With MACE-MPA-0 (machine-learned potential), we obtain for monoclinic Ge9Sn in Cm (remark: without LO-TO splitting) a highest-frequency Γ mode without LO–TO splitting of 261 cm^-1.
With r²SCAN+D3(BJ), we obtain for rhombohedral Cl2F2La2Se in R-3m (-2.4% uniaxial strain parallel to [1-100]) (remark: without LO-TO splitting) a highest-frequency Γ mode without LO–TO splitting of 344 cm^-1.
Calculations on monoclinic Hg4SSe3 in Cm (cell parameters taken from Cd4SSe3) with PBEsol (remark: without LO-TO splitting) yield a highest-frequency Γ mode without LO–TO splitting of 250 cm^-1.
With HSE06, we obtain for tetragonal In2RhSc3 in P4/mmm (remark: without LO-TO splitting) a highest-frequency Γ mode without LO–TO splitting of 264 cm^-1.
Calculations on monoclinic Pt2S2Se4Sn in C2 with r²SCAN+D3(BJ) (remark: without LO-TO splitting) yield a highest-frequency Γ mode without LO–TO splitting of 318 cm^-1.
Calculations on rhombohedral AlAs3Ga4N2 in R3m (ε_biax = +1% in the (0001) plane, all other strains zero) with PET-OMat-S (machine-learned potential) (remark: without LO-TO splitting) yield a highest-frequency Γ mode without LO–TO splitting of 656 cm^-1.
Calculations on tetragonal AgCuIn2Te4 in I-42m with PET-OMat-S (machine-learned potential) (remark: without LO-TO splitting) yield a highest-frequency Γ mode without LO–TO splitting of 164 cm^-1.
Calculations on monoclinic mercury(I) nitrite in P21/c with PET-MAD-S 1.6+D3(BJ) (machine-learned potential) (remark: without LO-TO splitting) yield a highest-frequency Γ mode without LO–TO splitting of 1408 cm^-1.
With r2SCAN, we obtain for stannite-type Cu2HgSiTe4 (+1.6% uniaxial strain parallel to [100]) (remark: without LO-TO splitting) a highest-frequency Γ mode without LO–TO splitting of 347 cm^-1.
Calculations on orthorhombic FeV2 in Fddd with HSE06 (remark: without LO-TO splitting) yield a highest-frequency Γ mode without LO–TO splitting of 357 cm^-1.
Calculations on CuZn2Ga in P4/mmm with PBEsol (remark: without LO-TO splitting) yield a highest-frequency Γ mode without LO–TO splitting of 241 cm^-1.
Calculations on orthorhombic Al5Mo3 in Cmmm with PET-OMAD-S (machine-learned potential) (remark: without LO-TO splitting) yield a highest-frequency Γ mode without LO–TO splitting of 411 cm^-1.
With PET-OMAD-S+D3(BJ) (machine-learned potential), we obtain for monoclinic Al2SSe2 in Cc (remark: without LO-TO splitting) a highest-frequency Γ mode without LO–TO splitting of 493 cm^-1.
Calculations on B1 indium mononitride (+4.5% shear, axes [110] and [001]) with r2SCAN (remark: without LO-TO splitting) yield a highest-frequency Γ mode without LO–TO splitting of 282 cm^-1. Experimentally, InN (F-43m) has a highest zone-centre phonon of 457 cm⁻¹ (film, Raman scattering).
With rVV10, we obtain for tetragonal Si4Ta3Te4Zr in I4mm (ε_biax = +2.4% in the (001) plane, all other strains zero) (remark: without LO-TO splitting) a highest-frequency Γ mode without LO–TO splitting of 359 cm^-1.
With CHGNet 0.3.0 (machine-learned potential), we obtain for tetragonal La2NiP2 in I4/mmm (remark: without LO-TO splitting) a highest-frequency Γ mode without LO–TO splitting of 364 cm^-1.
With PBEsol, we obtain for monoclinic CClO2Sn in C2/m (remark: without LO-TO splitting) a highest-frequency Γ mode without LO–TO splitting of 1644 cm^-1.
Calculations on rhombohedral Au2PdZn2 in R-3m (ε_biax = -1.5% in the (0001) plane, all other strains zero) with MACE-MPA-0 (machine-learned potential) (remark: without LO-TO splitting) yield a highest-frequency Γ mode without LO–TO splitting of 173 cm^-1.
Calculations on Ta3N5 in Cmcm (+2.25% biaxial strain in the (010) plane) with r2SCAN (remark: without LO-TO splitting) yield a highest-frequency Γ mode without LO–TO splitting of 877 cm^-1. Experimentally, Ta3N5 (orthorhombic Ta3N5, Cmcm) has a highest zone-centre phonon of 910 cm⁻¹ (film, 300 K, Raman spectroscopy).
Calculations on rhombohedral F6KRh in R-3 (at 10 gigapascals) with r2SCAN (remark: without LO-TO splitting) yield a highest-frequency Γ mode without LO–TO splitting of 667 cm^-1.
With PET-MAD-S 1.6 (machine-learned potential), we obtain for tetragonal CuScTi4 in P4/mmm (remark: doubtful: it relaxed to a cell whose proportions differ from the given one's by over 8%; without LO-TO splitting) a highest-frequency Γ mode without LO–TO splitting of 264 cm^-1.
Calculations on NbMoN in P4/nmm (-1% biaxial strain in the (001) plane) with MACE-MPA-0 (machine-learned potential) (remark: without LO-TO splitting) yield a highest-frequency Γ mode without LO–TO splitting of 453 cm^-1.
Calculations on trigonal AlInN4Sc2 in P3m1 with PET-OMAD-S (machine-learned potential) (remark: without LO-TO splitting) yield a highest-frequency Γ mode without LO–TO splitting of 715 cm^-1.
Calculations on rhombohedral LaSSeY in R3m with HSE06 (remark: without LO-TO splitting) yield a highest-frequency Γ mode without LO–TO splitting of 297 cm^-1.